Calculated properties

r2SCAN gives the (101) face of Ge10Sc11 in I4/mmm (remark: on the ScGe side of (101), with the saddle 0.17 eV below the gas) a r²SCAN barrier height E_b for dissociative chemisorption of gaseous H2 of 0 eV.

r2SCAN predicts that the (001) face of BaFe2O5Y in Pmma has an E_surf of 0.72 J m-2.

r2SCAN predicts that DyHg3 in P63/mmc (remark: 4f moments left out) has a net magnetization of 0.00 μB/atom.

r2SCAN gives the (12-31) face of Ge4O9Sn in P321 (remark: perhaps lowered by a distortion) an E_surf of 0.74 J m-2.

r2SCAN gives IrN48Sc15W16 in P1 a net magnetization of 0.00 μB/atom.

HSE06 predicts that AlKSb4 in Pnma has a calculated lowest direct bandgap of 0.71 eV and a calculated E_g (with SOC) of 0.63 eV.

HSE06 predicts that pyrochlore La2Ti2O7 in Fd-3m has a net magnetization of 0.00 μB/atom.

r2SCAN+rVV10 predicts that C5H7ON3S·3H2O in P-1 has an incompressibility of 16 GPa.

PBEsol predicts that the O_i defect in Al2NTa3 in P4132 has an E_bind (single O interstitial) of 2.01 eV, a volume change on inserting one O atom of 7.8 Å³ and a change in total magnetization of the cell upon insertion of one O atom of 0.00 μB.

HSEsol gives Ge2O6Zr in P-31m a net magnetization of 0.00 μB/atom.

r2SCAN gives BBeTa2 in P21/m a theoretical density of 13.20 g/cm^3, an energy above the lowest-energy combination of other phases of -47 meV/atom, an E_coh per atom of 7.11 eV atom⁻¹ and a density of states at the Fermi level of 0.34 per eV per atom.

HSE06 predicts that chalcopyrite silver aluminum sulfide has a calculated energy band gap of 3.16 eV. In experiments on it, the band gap is 3.13 eV (single crystal, room-temperature gap).